Calculations on KSrCO3F (P-6m2) with DFT-PBE yield a density of 2.943 g/cm³, a mean distance to the nearest neighbour of 1.843 Å, a lattice constant a of 5.313 Å, a lattice constant c of 4.749 Å and a mean distance from the Sr site to its 2 nearest neighbours of 2.374 Å. Experimentally, it has a = 5.26, c = 4.696 Å (293 K, diffraction).
Calculations on rutile SnO2 (uniaxially strained by +1.5% along [001], zero transverse strain) with CHGNet 0.3.0+D3(BJ) (machine-learned potential) yield an energy relative to the unstrained cell of 2.835 meV/atom and a uniaxial stress, positive in tension of 4.551 GPa.
With optB88-vdW, we obtain for B4N3P (Cm) (-0.75% biaxial strain in the (001) plane) a calculated smallest direct gap of 2.035 eV.
With DFT-PBEsol, we obtain for TiTa2 (Fd-3m) a density of 12.29 g/cm³, a mean distance to the nearest neighbour of 2.850 Å, a lattice constant a of 7.622 Å and a mean distance from the Ti site to its 16 nearest neighbours of 3.195 Å.
Calculations on RbBiO2 (R-3m) with DFT-PBEsol yield a lattice constant a of 3.609 Å, a lattice constant c of 19.44 Å, a density of 7.417 g/cm³ and a mean distance to the nearest neighbour of 2.545 Å.
Calculations on MnVSi2 (P21) with DFT-r2SCAN yield a density of states within about 0.2 eV of the Fermi level of 0.494 states/eV per atom, a spin polarisation near the Fermi level of 13.19 % and a largest spin moment on one atom of 2.102 μB.
Calculations on cubic perovskite CsCdF3 (Pm-3m) with RPBE+D3 (remark: doubtful) yield a hole mass (harmonic mean over directions) of 1.051 m_e.
With r2SCAN+D4, we obtain for 4H-ZnS (shear strain of +4.5% between the [11-20] and [1-100] directions) a lowest optical phonon at the zone centre (negative if imaginary) of 55.16 cm⁻¹ and a mean electronic relative permittivity of 5.424. Measurements on unstrained ZnS (sphalerite, F-43m) find an electronic permittivity of 5.2.
Calculations on PtCuAl3 (P3m1) (ε_biax = +1% in the (0001) plane) with EAM (force field) yield a volume of 16 Å³/atom.
Calculations on MnFe2CoNi8 (P4mm) with DFT-PBE yield a volume of 11 Å³/atom.
Calculations on ZrNbMo2N4 (P2/m) with DFT-PBEsol yield a bulk modulus of 329 GPa.
With Tersoff (force field), we obtain for SiGe (R3m) (-2% biaxial strain in the (11-20) plane) a volume of 21 Å³/atom.